Task: estimate the DFT (PBEsol) result for FeSi-type CoSi.
Answer: unit-cell parameter a 4.387 Å
When it is measured, a = 4.447 Å (FeSi type (B20), X-ray diffraction).

Task: estimate the vdW-DF-cx result for Cu3SbSe4 (space group #121).
Answer: average volume per atom 22.5 A^3/atom
Measurements on Cu3SbSe4 (I-42m) find a volume of 22.59 Å³/atom (diffraction).

Task: estimate the r2SCANh result for La5Ge3 (space group #193).
Answer: total magnetic moment per atom 0.20 μB/atom

Task: estimate the HSEsol result for NaAl11O17 (space group #194).
Answer: unit-cell parameter a 5.563 Å and c-axis lattice parameter 22.454 Å
In experiments on it, a = 5.58, c = 22.45 Å (β-alumina).

Q: What does hybrid DFT (HSE06) give for SrSn2Se4 (space group #43) (lattice parameters and atomic positions from r2SCAN+rVV10) (remark: it relaxed far from the starting structure)?
A: The theoretical smallest direct gap is 1.93 eV.

Q: What does LAK give for fcc Pt?
A: The average volume per atom is 16.2 A^3/atom.
In experiments on Pt (Fm-3m), the volume is 15.09 Å³/atom (diffraction).

Task: estimate the revPBE result for tetragonal perovskite BaTiO3.
Answer: average volume per atom 13.8 A^3/atom
As measured, it has a volume of 12.86 Å³/atom (diffraction).

Task: estimate the revPBE result for zinc-blende HgSe (space group #216).
Answer: longitudinal velocity of sound 2.76 km/s, transverse sound velocity 1.37 km/s and Debye temperature TD 143 K
Experimentally, HgSe (F-43m) has a Debye temperature of 152 K (zinc blende, from elastic constants).